DFT results

Ti2CSi [R-3m, #166], +0.8% biaxial strain parallel to (0001) | SevenNet-l3i5 (machine-learned potential) | volume: 13.1 Å³/atom
Mg2Pb [Fm-3m], -2% uniaxial strain along [110] | DFT-PBE | volume: 27.6 Å³/atom; vs measured: unstrained Mg2Pb (Fm-3m): volume 26.38 Å³/atom (293 K, diffraction)